## CrSiTe3 (R-3)
HSE06 results
magnetic moment per atom: 0.60 μB per atom
measured: saturation moment per atom 0.6 μB (layered van der Waals honeycomb, single crystal, 2 K, isothermal magnetization)